Crystal	Symmetry	System	Method	Remark	Cell volume per atom [Å³/atom]	expt.
Tl₂In₃Br₃I₂	C2/m, monoclinic	-	PBEsol	-	36.7	-
spinel MgAl₂Se₄	-	-	HSE06	-	22.2	-
GeBr₂	P2₁2₁2₁, orthorhombic	-	LDA	-	27.5	GeBr2 (P21/c): volume = 30.49 Å³/atom (diffraction)
K2Na2SnO4	C2/m	-	WC	-	16.1	-
YCo₂P₂	I4/mmm, tetragonal	-	PET-OMat-S (machine-learned potential)	-	13.8	-
BaCaAg₂As₂	P3̄m1, trigonal	-	r²SCAN+SOC	-	24.8	-
Rh₅Pb₃	Cmmm, orthorhombic	-	PBEsol	-	16.8	-
LaCuMnGe₂	I4̄m2, tetragonal	-	r2SCAN	-	19.0	-
TaNi₅	Cmmm, orthorhombic	biaxial ε∥ = -2.25%, (001) plane	PET-OMat-S (machine-learned potential)	-	11.6	-
CaS	P6₃/mmc, hexagonal	-0.5% uniaxial strain parallel to [112̄0]	r2SCAN	-	23.4	unstrained CaS (Fm-3m): volume = 23.03 Å³/atom (diffraction)
Hf₂TaV₃C₄	C2, monoclinic	-	HISS+SOC	-	12.2	-
Cd₃Ga₃Bi₃SeS₂	Cm, monoclinic	-	BEEF-vdW	-	31.2	-
Ga₃PAs₂	Imm2, orthorhombic	-	PBEsol	-	21.8	-
Mo₅GeSi₄	P4/mmm, tetragonal	-	r2SCAN	-	14.1	-
ScGeSe₃	R3̄, rhombohedral	-	PET-OMAD-S+D3(BJ) (machine-learned potential)	-	22.5	-
MgHgS₂	P4̄m2, tetragonal	-	PET-OMAD-S (machine-learned potential)	-	23.8	-
YHBr2	P63/mmc	-	rVV10	-	22.4	-
La₃Y₂LuSb₃P₃	Cm, monoclinic	-	MACE-MPA-0 (machine-learned potential)	-	28.3	-
CaO₂	Immm, orthorhombic	biaxial ε∥ = -2.25%, (100) plane	r2SCAN	-	12.5	-
Hf₃Sn	P6₃/mmc, hexagonal	-	CHGNet 0.3.0 (machine-learned potential)	-	21.8	-
Y₃PdAg₂	P4/mmm, tetragonal	external pressure of 1 GPa	PBEsol	-	22.0	-
KHI₂	P6₃/mmc, hexagonal	-	PBEsol	-	45.0	-
SnGe₄	R3m, rhombohedral	external pressure of 3 GPa	CHGNet 0.3.0 (machine-learned potential)	doubtful: it relaxed to a cell whose proportions differ from the given one's by over 8%	24.6	-
GaBAsSb	Pmm2, orthorhombic	external pressure of 6 GPa	PBEsol	-	19.0	-